At the PET-OMAD-S (machine-learned potential) level, rhombohedral Lu2ScAlO6 in R-3, No. 148 shows an average volume per atom of 11.5 Å^3/atom. According to r2SCAN meta-GGA, tetragonal TaNbCN in P4/mmm, No. 123 (+3% uniaxial strain along [001]) has an average volume per atom of 11.2 Å^3/atom. According to EAM (force field), monoclinic PtAgCu4 in Pm, No. 6 (+0.5% biaxial strain in the (001) plane) has an average volume per atom of 13.2 Å^3/atom. At the DFT (PBE) level, cubic RuPb2TaO6 in Fm-3m, No. 225 (-1% biaxial strain in the (111) plane) shows an average volume per atom of 13.0 Å^3/atom. According to SevenNet-l3i5 (machine-learned potential), monoclinic Sn2GeSi5 in Pm, No. 6 (+1.5% biaxial strain in the (100) plane) has an average volume per atom of 24.6 Å^3/atom. According to PW91, cubic ZrNbF6 in Fm-3m, No. 225 (-1% biaxial strain in the (111) plane) has an average volume per atom of 18.2 Å^3/atom. According to PET-OMAD-S+D3(BJ) (machine-learned potential), monoclinic GaNbS4 in P2/m, No. 10 (-1.5% biaxial strain in the (100) plane) has an average volume per atom of 17.8 Å^3/atom. According to rigid-ion Morse (force field), theta-alumina in C2/m, No. 12 (+0.5% uniaxial strain along [010]) has an average volume per atom of 9.0 Å^3/atom. Experiment gives unstrained Al2O3 (C2/m) a volume of 9.37 Å³/atom (diffraction). According to PET-MAD-S 1.6 (machine-learned potential), rhombohedral BiSbTe3 in R3m, No. 160 has an average volume per atom of 32.4 Å^3/atom. According to DFT-LDA, cubic magnesium oxide in Fm-3m, No. 225 (-1.6% uniaxial strain along [111]) has an average volume per atom of 8.9 Å^3/atom. Experiment gives unstrained MgO (Fm-3m) a volume of 9.35 Å³/atom (300 K, diffraction). According to DFT (PBE), monoclinic PtCu2Al in C2/m, No. 12 has an average volume per atom of 13.6 Å^3/atom. According to PET-OMat-S (machine-learned potential), NiCuAl3 in P3m1 has an average volume per atom of 14.2 Å^3/atom. At the DFT (PBEsol) level, tetragonal ZrWO5 in I4mm, No. 107 (at 15 GPa) shows an average volume per atom of 14.5 Å^3/atom. According to PBE+D3(BJ), trigonal Ga2SeS in P3m1, No. 156 has an average volume per atom of 23.1 Å^3/atom. According to PET-OMat-S (machine-learned potential), Cu6SeS5 in Cm has an average volume per atom of 17.4 Å^3/atom. At the DFT (PBEsol) level, rhombohedral Zn2AsF in R3m, No. 160 (at 10 GPa) shows an average volume per atom of 14.0 Å^3/atom.